Simulation summary

LDA gives Pt6Pd5Ga(001) surface [Immm] (11.7 Å film) (remark: doubtful: it includes the strain energy of another functional's geometry) a surface energy σ of 2.43 J/m². r2SCAN predicts that IrRhCoAl3(110) surface [P4mm] (8.3 Å film) has an average nearest-neighbor distance ⟨dNN⟩ of 2.493 Å, a vertical distance between the film's topmost and bottommost nuclei of 6.438 Å and a shortest interatomic distance of 2.412 Å. PET-OMat-S (machine-learned potential) gives KGdPdO3 [C2/m] a cell volume per atom of 15.6 Å3/atom. Experiment gives it a volume of 15.04 Å³/atom (294 K, diffraction). MACE-MPA-0 (machine-learned potential) predicts that PdNiSn4(101) surface [P4/mmm] (7.3 Å film) has a surface energy σ of 0.52 J/m². HISS predicts that the (001) surface of pyrite-type GeN2 [Pa-3] (9.4 Å film) has a CBM depth below vacuum of 2.95 eV. HSE06+BSE gives barium zirconate [I4/mcm] a ground-state direct-exciton binding energy of 0.507 eV and a n(589 nm) with excitonic effects of 2.170. PET-MAD-S 1.6+D3(BJ) (machine-learned potential) predicts that Cd4HgS4Se [Cm] has a Hill shear modulus of 13.58 GPa, a VRH-averaged elastic modulus E of 37.83 GPa, a ν (Hill average) of 0.393, a longitudinal sound velocity vl (polycrystalline) of 3.736 km/s, a polycrystalline shear wave velocity of 1.567 km/s and a θD^el of 178.7 K. BLYP gives Nb2Co2In(101) surface [P4/mbm] (7.0 Å film) a work function φ of 3.24 eV. r2SCAN predicts that a neutral Hf-site vacancy (VHf) (15-fold site) in Hf5AlSn2 [C2/c] (32-atom cell) (remark: doubtful: the result may have an error that comes from the set-up or the analysis) has an average displacement of first-nearest-neighbor atoms away from the defect site of 0.003 Å. PBEsol gives V6Pb2O [P-3m1] a density of states within about 0.4 eV of the Fermi energy of 0.761 states/eV per atom. SOGGA11 gives In substituting for Sn in SnTe3 [P4/mmm] (1 in 8) (remark: doubtful: it includes the strain energy of another functional's geometry) a substitution energy E_sub of 0.03 eV. PBEsol gives a neutral Mg-on-Ba antisite (MgBa) in BaMgAgGa [R3m] (32-atom cell) an average displacement of first-nearest-neighbor atoms away from the defect site of -0.104 Å and a maximum atomic displacement in the host lattice of 0.584 Å. HSE06 predicts that a slab model of the (001) surface of MgLa3Al (about 11 Å thick ({110} on the underlying tetragonal axes)) has a work function φ of 3.21 eV. r2SCAN gives a substitutional Ni impurity at the Fe site (NiFe) in tavorite FeSO4F [C2/c] (1 in 4) (remark: not the ground state) a max. atomic spin moment ms of 4.126 μB. PBEsol gives a substitutional Pb impurity at the Al site (PbAl) (site 1 of 2) in In3Al2P5 [Cm] (1 in 6) a theoretical ε(lowest unoccupied) − ε(highest occupied) of 0.000 eV. HSE06 gives a neutral P-on-Al antisite (PAl) (next to 4 P) in GaAl5P3Sb3 [Pmm2] (24-atom cell, from the pure elements) (remark: doubtful: it includes the strain energy of another functional's geometry) a defect formation enthalpy ΔHf of 3.30 eV. HSE06 predicts that V2MoAu [P4/mmm] has a density of states within about 0.4 eV of the Fermi energy of 0.799 states/eV per atom. SevenNet-l3i5+D3(BJ) (machine-learned potential) gives a neutral Mo-site vacancy (VMo) (site 1 of 4) in Mo2S3Se [R3m] (36-atom cell, from the pure elements) (remark: doubtful) a defect formation enthalpy ΔHf of 4.99 eV. EAM (force field) predicts that Pt3Al [Pm-3m] has a bulk modulus of 245 GPa. SevenNet-0 (machine-learned potential) gives MnV5B8 [C2] a bulk modulus of 255 GPa. r2SCAN predicts that ZrFe4Si2(001) surface [P42/mnm] (9.2 Å film) has a magnetic moment of 1.43 μB per atom. vdW-DF-cx gives Ge2Si3C3 [Amm2] a density of states within about 0.4 eV of the Fermi energy of 0.117 states/eV per atom. PBEsol predicts that a neutral Sb-on-Co antisite (SbCo) in Ti2FeCoSb2 [R3m] (24-atom cell) has a density of states within about 0.4 eV of the Fermi energy of 0.374 states/eV per atom, a total magnetic moment per cell of 0.000 μB and a max. atomic spin moment ms of 0.000 μB. r2SCAN gives TiGeSi2O8 [Pm] a unit-cell edge length a of 4.337 Å, a length of lattice vector b of 2.787 Å and a unit-cell edge length c of 8.768 Å.